Task: estimate the PBEsol result for Na<sub>2</sub>GeMoN<sub>4</sub> in I-4 (+1.6% strain along [001], no Poisson relaxation).
Answer: calculated electronic band gap 1.7 eV

Task: estimate the AK13 result for Al3BSb4 in Amm2.
Answer: calculated electronic band gap 0.3 eV

Task: estimate the GLLB-SC result for magnesium germanium nitride in P3m1 (uniaxial strain ε = -1% along [0001]).
Answer: calculated electronic band gap 1.3 eV
In experiments on MgGeN2 (Pna21), the band gap is 4.28 eV (film, optical transmittance).

Q: What does r2SCAN+rVV10 give for PbCdBr<sub>6</sub> in R-3?
A: The calculated electronic band gap is 0.5 eV.

Task: estimate the r2SCAN+SOC result for tungsten diphosphide in C2/m ((100) plane strained biaxially by -3%).
Answer: calculated electronic band gap 0.0 eV
Measurements on unstrained WP2 (Cmc21) find a band gap of 0 eV (a metal, no gap).

Q: What does HISS+SOC give for SnCa<sub>2</sub>Te<sub>3</sub> in Immm (uniaxial strain ε = -1% along [010])?
A: The calculated electronic band gap is 1.5 eV.

Task: estimate the HSEsol+SOC result for Pb<sub>3</sub>GeO in Imma.
Answer: calculated electronic band gap 0.0 eV

Task: estimate the HSE06 result for Ag<sub>4</sub>Rh in I4/m (uniaxial strain ε = +2.4% along [001]).
Answer: calculated electronic band gap 0.0 eV

Q: What does LDA give for GaFe<sub>8</sub> in I4/mmm?
A: The calculated electronic band gap is 0.0 eV.

Q: What does PBEsol give for PbHg4Se4Te in I-4m2 (on the lattice of CdHg4Se4Te) (remark: doubtful: the gap is so narrow that the bands may be crossed or inverted)?
A: The calculated electronic band gap is 0.0 eV.

Task: estimate the MVS result for Hg<sub>2</sub>Cd<sub>2</sub>MgTe<sub>5</sub> in R3m.
Answer: calculated electronic band gap 1.7 eV

Q: What does PBEsol0 give for Sc<sub>2</sub>S<sub>2</sub>Te in Immm?
A: The calculated electronic band gap is 2.2 eV.

Task: estimate the GLLB-SC result for Zn<sub>3</sub>Cd<sub>2</sub>HgTe<sub>6</sub> in P3m1.
Answer: calculated electronic band gap 0.8 eV

Task: estimate the LDA result for MnMgC<sub>2</sub>O<sub>6</sub> in R-3 ((10-10) plane strained biaxially by -1%).
Answer: calculated electronic band gap 2.4 eV

Task: estimate the HSE06 result for tetragonal Cs2ZnF4 in I4/mmm, No. 139.
Answer: calculated electronic band gap 6.9 eV

Task: estimate the PBEsol result for Al<sub>7</sub>Ru in Fmmm.
Answer: calculated electronic band gap 0.0 eV

Task: estimate the HSE06+D3(BJ) result for rhombohedral bismuth(III) telluride in R-3m (uniaxial strain ε = -1.5% along [11-20]).
Answer: calculated electronic band gap 0.6 eV
Measurements on unstrained Bi2Te3 (rhombohedral tetradymite, R-3m) find a band gap of 0.15 eV (spectroscopy).

Q: What does B1WC give for In<sub>5</sub>P<sub>4</sub>As in I-4m2?
A: The calculated electronic band gap is 1.0 eV.

Q: What does r2SCAN give for Ga<sub>2</sub>AlLa<sub>3</sub>Ba<sub>3</sub>Si<sub>3</sub> in C2 (in the unit cell of Ca<sub>3</sub>La<sub>3</sub>AlGa<sub>2</sub>Si<sub>3</sub>)?
A: The calculated electronic band gap is 0.0 eV.

Q: What does HSE12s give for Pb2SnS3 in Immm (+1.5% biaxial strain in the (010) plane)?
A: The calculated electronic band gap is 0.4 eV.

Task: estimate the HSE06+D3(BJ) result for VTaCSe<sub>2</sub> in P3m1.
Answer: calculated electronic band gap 0.0 eV

Q: What does HISS give for FrCsAgInCl6 in F-43m?
A: The calculated electronic band gap is 3.1 eV.

Q: What does HSE06 give for V<sub>2</sub>GaInAs<sub>4</sub> in Amm2 (remark: doubtful)?
A: The calculated electronic band gap is 0.8 eV.

Q: What does HSE06+D3 give for Na2TeI6 in P-31m (on the lattice of Ag2TeI6)?
A: The calculated electronic band gap is 2.5 eV.

Task: estimate the HSEsol result for VNbMo4 in P-3m1.
Answer: calculated electronic band gap 0.0 eV

Task: estimate the HSEsol result for Zn<sub>3</sub>CdMg<sub>2</sub>Te<sub>6</sub> in P3m1.
Answer: calculated electronic band gap 0.0 eV

Q: What does mTASK give for Ga<sub>2</sub>Cu<sub>2</sub>SeTe<sub>3</sub> in C2?
A: The calculated electronic band gap is 1.0 eV.

Task: estimate the HSE06 result for TiZr<sub>2</sub>S<sub>3</sub>Se<sub>3</sub> in P3m1.
Answer: calculated electronic band gap 0.9 eV

Q: What does HSE06 give for Zn<sub>4</sub>Rh<sub>2</sub>La in I4/mmm (in the unit cell of LaRh<sub>2</sub>Cu<sub>4</sub>)?
A: The calculated electronic band gap is 0.0 eV.

Task: estimate the HLE17 result for PbAgCl<sub>3</sub> in Pm.
Answer: calculated electronic band gap 4.0 eV

Task: estimate the HSE06 result for Ag4IrCu in I422.
Answer: calculated electronic band gap 0.0 eV

Task: estimate the r2SCAN result for magnesium tungsten oxide in Cmcm.
Answer: calculated electronic band gap 5.2 eV
Experimentally, MgWO4 (wolframite, P2/c) has a band gap of 4.06 eV (direct, optical absorption).